Benchmark for HoMnO3 (P63cm)

Lattice constant a: calculated: GGA-PBE 6.122 Å; BEEF-vdW 6.169 Å; GGA-PBEsol 6.026 Å; revPBE 6.177 Å; HSE 6.098 Å; r²SCAN0 6.07 Å; SCAN 6.057 Å; B3LYP 6.156 Å; LDA 5.942 Å; r²SCAN+U 6.103 Å; LAK 6.15 Å; r²SCAN 6.081 Å; PBE0 6.097 Å; PBE+D3 6.076 Å | lab: 6.134 Å (hexagonal, polycrystal, 298 K, X-ray diffraction); 6.141 Å (diffraction)
Volume: calculated: HSE 12.2 Å³/atom; HSE06+D3 11.95 Å³/atom; GGA-PBEsol 11.93 Å³/atom; B3LYP 12.53 Å³/atom; optB86b-vdW 12.18 Å³/atom; r²SCAN 12.18 Å³/atom; r²SCAN0 12.06 Å³/atom; LDA 11.52 Å³/atom; r²SCAN+D4 12.1 Å³/atom; PBE0 12.2 Å³/atom; rev-vdW-DF2 12.2 Å³/atom; GGA-PBE 12.42 Å³/atom; MS2 12.06 Å³/atom; vdW-DF-cx 12.06 Å³/atom | lab: 12.43 Å³/atom (diffraction)
Lattice constant c: calculated: r²SCAN+D3 11.39 Å; optB88-vdW 11.49 Å; LDA 11.3 Å; GGA-PBE 11.48 Å; r²SCAN 11.41 Å; BLYP 11.58 Å; vdW-DF-cx 11.43 Å; PBE0 11.37 Å; rev-vdW-DF2 11.46 Å; GGA-PBEsol 11.38 Å; HSE 11.36 Å; LAK 11.51 Å; PBE+D3 11.46 Å; B3LYP 11.45 Å | lab: 11.406 Å (hexagonal, polycrystal, 298 K, X-ray diffraction)